First-principles data

r2SCANh run on CuInAl2Ga2O8 (space group Imm2, #44) finished: volume = 10.3 Å3/atom
PBEsol run on scandium sesquiselenide (Sc2Se3) (space group R-3c, #167) finished: volume = 23.5 Å3/atom
PBEsol run on Y2ZrP3 (space group I4/mmm, #139) finished: elastic stiffness constant C33 = 272.6 GPa, elastic stiffness constant C44 = 51.56 GPa, Voigt-Reuss-Hill Poisson ratio ν_VRH = 0.227, longitudinal sound speed in the polycrystalline material = 6.455 km s⁻¹, transverse wave speed cT in a polycrystalline solid = 3.837 km s⁻¹, Debye temperature from elastic constants = 462.8 K
PBEsol on HSE06 bands + spin-orbit coupling run on LiHfPdIn (space group F-43m, #216) finished: directionally averaged electron mobility at room temperature = 89.73 cm² V⁻¹ s⁻¹, μh (300 K, directional average) = 196.0 cm² V⁻¹ s⁻¹
HSE06 run on cadmium metatitanate (CdTiO3) (space group Cmc21, #36), on the lattice of ZnTiO3 finished: calculated minimum direct energy gap = 3.888 eV; vs observed: unstrained CdTiO3 (Pnma): band gap = 2.8 eV (powder, diffuse reflectance)
PBEsol run on Ag2CuSn (space group Amm2, #38) finished: formation energy = 0.16 eV/atom
HSE06 run on VZr2 (space group P6/mmm) finished: K0 = 80 GPa
HISS run on NiZnTe (space group P4/nmm, #129) finished: lowest q = 0 optical phonon frequency ν_opt (minus sign if imaginary) = 34.59 1/cm
r²SCAN run on Nb6RuIr (space group Pm-3) finished: volume = 17.0 Å3/atom
PBEsol run on Cu2ZnPbS2Se2 (space group Fmm2, #42), on the lattice of Cu2ZnGeS2Se2 (remark: without LO-TO splitting) finished: highest Γ-point phonon frequency = 351 1/cm
PET-OMAD-S (machine-learned potential) run on CuNb2S5O (space group P1, #1), +3% uniaxial strain along [010] finished: E_strained − E_unstrained = 2.845 meV atom⁻¹, uniaxial stress σ (positive in tension) = 1.480 GPa
HSE06 run on Pd3Au (space group Cmmm, #65) finished: calculated band-gap energy = 0.00 eV
r2SCAN+rVV10 run on CsHI2 (space group C2/c, #15) (remark: without LO-TO splitting) finished: highest Γ-point phonon frequency = 828 1/cm
PBEsol run on AgCuF6 (space group R-3), +2.4% biaxial strain in the (11-20) plane (remark: doubtful: two programs disagree under PBEsol) finished: E_strained − E_unstrained = 3.880 meV atom⁻¹
r²SCAN run on TaNb5AsSb5 (space group Imm2, #44) finished: formation energy = -0.27 eV/atom
PBEsol run on FeNiAl2 (space group P4/mmm, #123) finished: formation energy = -0.54 eV/atom; vs observed: AlFe0.5Ni0.5 (alloy, Pm-3m): formation enthalpy = -89 kJ/mol (high-temperature direct synthesis calorimetry)
r2SCAN+rVV10 run on SrCa2O3 (space group P-3m1), at 6 GPa finished: calculated band-gap energy = 3.86 eV
BEEF-vdW run on Ba2ZrNbO6 (space group Fm-3m, #225) finished: mean density of states in a window of roughly ±0.2 eV centred on EF = 0.237 states/eV per atom
PBEsol run on RuAl7 (space group P2/m) finished: K0 = 109 GPa
r2SCAN+D3(BJ) run on PdSe2I6 (space group P-1), at 4 GPa (remark: without LO-TO splitting) finished: highest Γ-point phonon frequency = 243 1/cm
SevenNet-0 (machine-learned potential) run on Sc2SnC (space group R-3m, #166) finished: elastic stiffness constant C44 = 29.05 GPa, Voigt-Reuss-Hill Poisson ratio ν_VRH = 0.325, longitudinal sound speed in the polycrystalline material = 5.162 km s⁻¹, transverse wave speed cT in a polycrystalline solid = 2.631 km s⁻¹, Debye temperature from elastic constants = 332.2 K
HISS run on BaScAu2Ga2 (space group P-3m1) finished: calculated band-gap energy = 0.00 eV
BEEF-vdW run on Rb2CdF2I2 (space group I4/mmm, #139) finished: conduction-band effective mass = 0.45 mₑ
MACE-MPA-0 (machine-learned potential) run on Ga2Al3PSb4 (space group R3m, #160) finished: volume = 27.7 Å3/atom